Calculated properties

Within optB88-vdW, ordered Cd0.5Zn0.5Te (space group #160) is found to have a calculated widest gap in the density of states around E_F of 0.603 eV and a calculated energy gap between occupied and unoccupied states of 0.603 eV.
Within HSE, ordered SnS1.25Se0.75 (space group #1) is found to have a calculated widest gap in the density of states around E_F of 1.382 eV and a calculated energy gap between occupied and unoccupied states of 1.382 eV. In the lab, SnS1.25Se0.75 (alloy, P-3m1) shows an optical gap of 1.71 eV (300 K, piezoreflectance).
ordered AlP0.5As0.5 (space group #160) was studied in HSE, where its calculated widest gap in the density of states around E_F equals 2.021 eV and its calculated energy gap between occupied and unoccupied states equals 2.021 eV.
A neutral vacant Cs site (site 2 of 2) in ordered Cs0.5Rb0.5Cl0.75Br0.25 (space group #25) (under +0.8% of biaxial strain in the (100) plane ({110} on the underlying tetragonal axes), 32-atom cell) was studied in r²SCAN, where its calculated widest gap in the density of states around E_F equals 5.311 eV and its calculated energy gap between occupied and unoccupied states equals 0.000 eV.
Within GGA-PBE, a vanadium-on-Zr substitution (site 2 of 2) in ordered Hf0.25Zr0.75O2 (space group #25) (1 in 12) is found to have a calculated widest gap in the density of states around E_F of 2.139 eV and a calculated energy gap between occupied and unoccupied states of 0.407 eV.
Within GGA-PBEsol, a Hg-on-Ga substitution (site 1 of 2) in Al4As5Ga2P (space group #156) (12.5% Hg) (remark: doubtful: the moment doesn't fit the electron count, so bands are partly filled on this k-mesh) is found to have a calculated widest gap in the density of states around E_F of 0.616 eV and a calculated energy gap between occupied and unoccupied states of 0.000 eV.
Within LDA, an Al-on-Zn substitution (next to 2 S and 2 Se) in ordered Hg0.25Zn0.75S0.5Se0.5 (space group #8) (16.7% Al) is found to have a calculated widest gap in the density of states around E_F of 0.568 eV and a calculated energy gap between occupied and unoccupied states of 0.000 eV.
A neutral vacant O site (next to 6 Mg) in Mg2O3Zn (space group #164) (24-atom cell) was studied in B3LYP+D3(BJ), where its calculated widest gap in the density of states around E_F equals 2.544 eV and its calculated energy gap between occupied and unoccupied states equals 2.544 eV.
Within HSE, ordered GeS0.5Te0.25Se0.25 (space group #6) is found to have a calculated widest gap in the density of states around E_F of 1.103 eV and a calculated energy gap between occupied and unoccupied states of 1.103 eV.
A S-on-O substitution (site 1 of 2) in MnCr2O4 (manganese(II) chromite) (space group #109) (1 in 16) was studied in r²SCAN+rVV10 (remark: doubtful), where its calculated widest gap in the density of states around E_F equals 1.494 eV and its calculated energy gap between occupied and unoccupied states equals 1.494 eV. In experiments on undoped MnCr2O4 (Fd-3m), the band gap is 2.5 eV (single crystal, 10 K, optical conductivity onset from reflectivity).
Mo4Se5S3 (space group Cm) was studied in PBE+D3(BJ), where its calculated widest gap in the density of states around E_F equals 0.720 eV and its calculated energy gap between occupied and unoccupied states equals 0.720 eV.
P substituting for S (site 3 of 7) in Mg8S7Se (space group P3m1) (4.76% P) was studied in PBE0, where its calculated widest gap in the density of states around E_F equals 3.058 eV, its calculated energy gap between occupied and unoccupied states equals 0.000 eV, its cell spin magnetic moment equals 1 μ_B and its max. atomic spin moment m_s equals 0.320 μ_B.
A neutral B interstitial in α-boric oxide (space group #152) (45-atom cell) was studied in GGA-PBEsol, where its calculated widest gap in the density of states around E_F equals 1.773 eV and its calculated energy gap between occupied and unoccupied states equals 0.907 eV. Measurements on undoped B2O3 (α, hexagonal, P3121) find a band gap of 9.0 eV.
A neutral vacant O site (next to 1 Ga and 3 Mg) in AlGaMgO4 (space group #160) (28-atom cell) was studied in PBE0@PBE, where its calculated widest gap in the density of states around E_F equals 4.780 eV and its calculated energy gap between occupied and unoccupied states equals 4.780 eV.
Sb substituting for Si in stishovite (SiO2) (space group P42/mnm) (1 in 8) was studied in LDA, where its calculated widest gap in the density of states around E_F equals 2.055 eV and its calculated energy gap between occupied and unoccupied states equals 0.000 eV. Measurements on undoped SiO2 (P42/mnm) find an optical gap of 8.75 eV (single crystal, 290 K, optical absorption threshold).
MgO4Sc2 (space group #227) was studied in HSE, where its calculated widest gap in the density of states around E_F equals 5.743 eV and its calculated energy gap between occupied and unoccupied states equals 5.743 eV.
Within r²SCAN, an Ag-on-Cr substitution in a sheet of CrSiTe3 (chromium silicon tritelluride) (1 in 6) (remark: doubtful: the moment doesn't fit the electron count, so bands are partly filled on this k-mesh) is found to have a calculated widest gap in the density of states around E_F of 0.590 eV and a calculated energy gap between occupied and unoccupied states of 0.000 eV.
A Bi-on-Si substitution (site 1 of 2) in ordered Hf0.5Zr0.5SiO4 (space group #119) (1 in 6) was studied in GGA-PBE, where its calculated widest gap in the density of states around E_F equals 2.675 eV and its calculated energy gap between occupied and unoccupied states equals 0.491 eV.
InGa3Se2S2 (space group P3m1) was studied in GGA-PBEsol, where its calculated widest gap in the density of states around E_F equals 0.791 eV and its calculated energy gap between occupied and unoccupied states equals 0.791 eV.
Within GGA-PBEsol, an O-on-N substitution (site 1 of 2) in InN3Sc2 (space group #71) (1 in 15) is found to have a calculated widest gap in the density of states around E_F of 1.157 eV and a calculated energy gap between occupied and unoccupied states of 0.000 eV.
Ge3Si7 (space group Imm2) was studied in GGA-PBE, where its calculated widest gap in the density of states around E_F equals 0.740 eV and its calculated energy gap between occupied and unoccupied states equals 0.740 eV. As measured, Si0.7Ge0.3 (alloy, amorphous) has an optical gap of 1.55 eV (film, hydrogenated (a-Si1-xGex:H), glow discharge).
CsI6PtRb (space group #216) was studied in GGA-PBEsol, where its calculated widest gap in the density of states around E_F equals 0.299 eV and its calculated energy gap between occupied and unoccupied states equals 0.299 eV.
Within GGA-PBE, a sheet of MoO2Br2 is found to have a calculated widest gap in the density of states around E_F of 1.493 eV and a calculated energy gap between occupied and unoccupied states of 1.493 eV.
Within GGA-PBEsol, a neutral vacant O site (next to 1 Ge and 2 Sn) in ordered Sn0.5Ge0.25Si0.25O2 (space group #10) (48-atom cell) is found to have a calculated widest gap in the density of states around E_F of 1.595 eV and a calculated energy gap between occupied and unoccupied states of 1.595 eV.
A neutral As-on-P antisite defect in ordered Al0.5Ga0.5P0.5As0.5 (space group #25) (32-atom cell) was studied in r²SCAN, where its calculated widest gap in the density of states around E_F equals 1.574 eV and its calculated energy gap between occupied and unoccupied states equals 1.574 eV.
An Al-on-Sn substitution in ordered Sn0.5Ge0.5O2 (space group #31) (1 in 4) was studied in GGA-PBEsol, where its calculated widest gap in the density of states around E_F equals 0.983 eV and its calculated energy gap between occupied and unoccupied states equals 0.000 eV.
Within HSE06@PBE, a Zn-on-B substitution in β-B2CaH8 (space group #84) (12.5% Zn) is found to have a calculated widest gap in the density of states around E_F of 2.559 eV, a calculated energy gap between occupied and unoccupied states of 1.070 eV, a cell spin magnetic moment of 0.997 μ_B and a max. atomic spin moment m_s of 0.106 μ_B.
Within WC, wurtzite CdSe (space group P63mc) is found to have a calculated widest gap in the density of states around E_F of 0.536 eV and a calculated energy gap between occupied and unoccupied states of 0.536 eV. Measurements on it find a band gap of 1.8 eV (hexagonal).
GeLi6MoO8 (space group #3) was studied in GGA-PBEsol, where its calculated widest gap in the density of states around E_F equals 2.281 eV and its calculated energy gap between occupied and unoccupied states equals 2.281 eV.
A neutral vacant O site (next to 3 Ga) in CdGaInO4 (space group #160) (28-atom cell) was studied in LDA, where its calculated widest gap in the density of states around E_F equals 0.221 eV and its calculated energy gap between occupied and unoccupied states equals 0.042 eV.
Si substituting for Bi (site 3 of 3) in Bi3SbSe2Te4 (space group Cm) (1 in 9) was studied in PBE+D3(BJ) (remark: doubtful: the moment doesn't fit the electron count, so bands are partly filled on this k-mesh), where its calculated widest gap in the density of states around E_F equals 0.234 eV and its calculated energy gap between occupied and unoccupied states equals 0.000 eV.
A neutral vacant Al site (site 2 of 2) in AlGaInP3 (space group #156) (36-atom cell) was studied in GGA-PBEsol (remark: doubtful: the moment doesn't fit the electron count, so bands are partly filled on this k-mesh), where its calculated widest gap in the density of states around E_F equals 0.742 eV and its calculated energy gap between occupied and unoccupied states equals 0.000 eV.